Calculated properties

Task: estimate the HSE06@PBE result for BaNCTeCl (P2<sub>1</sub>/m, No. 11).
Answer: calculated smallest direct gap 3.570 eV

Task: estimate the PET-OMat-S (machine-learned potential) result for ordered ZnS<sub>0.8</sub>Se<sub>0.2</sub> (I-4m2, No. 119) (biaxial ε<sub>∥</sub> = -1.2%, (001) plane).
Answer: energy relative to the unstrained cell 1.668 meV/atom and mean in-plane stress, positive in tension -1.075 GPa

Task: estimate the DFT (PBEsol) result for NiCoFe<sub>2</sub>B<sub>4</sub> (Pm, No. 6) (biaxial ε<sub>∥</sub> = +3%, (010) plane).
Answer: lattice constant a 4.057 Å, lattice constant b 2.901 Å, lattice constant c 5.361 Å, density 7.175 g/cm³, mean distance to the nearest neighbour 1.944 Å and shortest distance from Co to its first shell of neighbours 2.101 Å

Q: What does DFT (PBEsol) give for TaZrHf<sub>2</sub>O<sub>8</sub> (Amm2, No. 38) (uniaxial strain ε = -1.5% along [010])?
A: The energy relative to the unstrained cell is 1.772 meV/atom and the uniaxial stress, positive in tension is -3.395 GPa.

Task: estimate the DFT (PBE) result for Pt<sub>2</sub>Fe<sub>7</sub>La<sub>3</sub> (R-3m, No. 166).
Answer: net moment 0.00 μB/atom

Q: What does PET-OMat-S (machine-learned potential) give for Fe<sub>6</sub>ZrSi<sub>6</sub> (Cmmm, No. 65) (uniaxial strain ε = +0.75% along [1-100])?
A: The energy relative to the unstrained cell is 0.399 meV/atom and the uniaxial stress, positive in tension is 1.388 GPa.

Q: What does PET-OMat-S (machine-learned potential) give for AgZn (Fd-3m)?
A: The volume is 16.4 Å³/atom.
When AgZn (Pm-3m) is measured, the volume is 15.72 Å³/atom (diffraction).

Q: What does PET-MAD-S 1.6 (machine-learned potential) give for ordered PbZr<sub>0.5</sub>Ti<sub>0.5</sub>O<sub>3</sub> (Pmm2, No. 25)?
A: The volume is 13.8 Å³/atom.

Task: estimate the DFT (PBEsol) result for Sn<sub>3</sub>Lu<sub>5</sub> (P6<sub>3</sub>/mcm, No. 193) (remark: doubtful: the average over energy may be far from the value at the Fermi level itself, and can even change the other way).
Answer: density of states within about 0.4 eV of the Fermi level 0.553 states/eV per atom

Task: estimate the DFT (PBE) result for PtIrMo<sub>6</sub> (Pm-3, No. 200) (shear strain of +3.38% between the [110] and [001] directions).
Answer: density of states within about 0.2 eV of the Fermi level 1.254 states/eV per atom, energy relative to the unstrained cell 2.777 meV/atom and shear stress 1.737 GPa

Q: What does rSCAN give for WPtGe (P-62m)?
A: The density of states within about 0.2 eV of the Fermi level is 0.582 states/eV per atom.

Task: estimate the GLLB-SC result for a free-standing 2D crystal of ordered W<sub>0.5</sub>Mo<sub>0.5</sub>Te<sub>2</sub>.
Answer: calculated smallest direct gap 1.495 eV

Task: estimate the DFT (PBE) result for BaAl2HfO6 (P4/mmm).
Answer: energy of formation -2.81 eV/atom

Task: estimate the DFT (PBEsol) result for HInO<sub>2</sub> (Pmn2<sub>1</sub>, No. 31) (uniaxial strain ε = -3% along [001]) (remark: doubtful).
Answer: hole mass (harmonic mean over directions) 1.068 m_e

Q: What does r2SCAN meta-GGA give for NbTaMgO<sub>6</sub> (P-42<sub>1</sub>m, No. 113) (uniaxial strain ε = -1.6% along [001])?
A: The volume is 11.3 Å³/atom.

Task: estimate the DFT (PBE) result for a free-standing 2D crystal of PbO (in-plane uniaxial ε = +2.4%, ⊥ shortest lattice translation, other dimensions kept constant).
Answer: hole mass (harmonic mean over directions) 2.866 m_e, energy relative to the unstrained cell 0.541 meV/atom and uniaxial stress, positive in tension 0.297 N/m

Q: What does PET-OMat-S (machine-learned potential) give for IrCoMo<sub>6</sub> (Pm-3, No. 200) (biaxial ε<sub>∥</sub> = -0.75%, (111) plane)?
A: The volume is 14.9 Å³/atom.

Q: What does DFT (PBE) give for hexagonal BN (uniaxial strain ε = -3% along [11-20])?
A: The mean electron mass is 0.53 m_e.

Q: What does DFT (PBE) give for AgTlTe (Pnma) (+1.6% biaxial strain in the (001) plane, other dimensions held) (remark: doubtful)?
A: The hole mass (harmonic mean over directions) is 0.588 m_e.

Q: What does DFT (PBEsol) give for cubic Laves phase Al<sub>2</sub>La (Fd-3m, No. 227) (pressurized to 6 GPa)?
A: The lattice constant a is 7.868 Å, the density is 5.261 g/cm³, the mean distance to the nearest neighbour is 2.942 Å, the shortest distance from La to its first shell of neighbours is 3.262 Å, the longest distance from La to its first shell of neighbours is 3.407 Å and the change in volume is -7.053 %.
When Al2La (Fd-3m) at ambient pressure is measured, a = 8.149 Å (powder XRD) and the density is 4.74 g/cm³ (X-ray density).

Q: What does rigid-ion Morse (force field) give for BaSr2O3 (P-3m1) (-2% uniaxial strain along [0001])?
A: The lowest optical phonon at the zone centre (negative if imaginary) is 91.30 cm⁻¹.

Q: What does DFT (PBE) give for HfO<sub>2</sub> (P4<sub>2</sub>/nmc, No. 137)?
A: The calculated band gap is 4.59 eV.
In experiments on HfO2 (monoclinic, P21/c), the band gap is 6.0 eV (approximate).

Q: What does DFT-LDA give for WMoS2Se2 (P-6m2)?
A: The hole mass (harmonic mean over directions) is 0.748 m_e.

Task: estimate the HSE06 hybrid DFT result for a sheet of BeSiCSe.
Answer: calculated band gap 1.50 eV

Q: What does optB88-vdW give for ReMoTe<sub>4</sub> (C2/m, No. 12)?
A: The calculated band gap is 0.00 eV.

Q: What does LDA+SOC give for ZrSSe (P6<sub>3</sub>mc, No. 186)?
A: The volume is 22.1 Å³/atom.

Q: What does vdW-DF-C09 give for Heusler LuCu2In (Fm-3m) (remark: doubtful: it includes the strain energy of another functional's geometry)?
A: The energy of formation is -0.31 eV/atom.

Q: What does DFT (PBE) give for WNbO<sub>4</sub> (P2<sub>1</sub>/c, No. 14) (pressurized to 4 GPa)?
A: The volume is 10.6 Å³/atom.

Task: estimate the DFT (PBEsol) result for Ni<sub>2</sub>LaCaC<sub>6</sub> (Fm-3m, No. 225) (lattice parameters set to CaLaNi<sub>2</sub>O<sub>6</sub> values).
Answer: density of states within about 0.2 eV of the Fermi level 0.918 states/eV per atom and largest spin moment on one atom 0.000 μB

Q: What does RPBE give for ZnHgFeCr (P4mm, No. 99) (pressurized to 8 GPa) (remark: not the ground state)?
A: The density of states within about 0.2 eV of the Fermi level is 0.727 states/eV per atom, the mean Fermi velocity is 2.323 10⁵ m/s, the spin polarisation near the Fermi level is -44.20 % and the largest spin moment on one atom is 3.157 μB.

Q: What does DFT (PBEsol) give for bcc Fe (Im-3m, No. 229)?
A: The net moment is 2.16 μB/atom.
In the lab, it shows a saturation moment per atom of 2.2 μB (bulk).

Q: What does DFT (PBEsol) give for glaserite-type K<sub>1.5</sub>Na<sub>0.5</sub>SeO<sub>4</sub> (P-3m1, No. 164)?
A: The energy of formation is -1.45 eV/atom.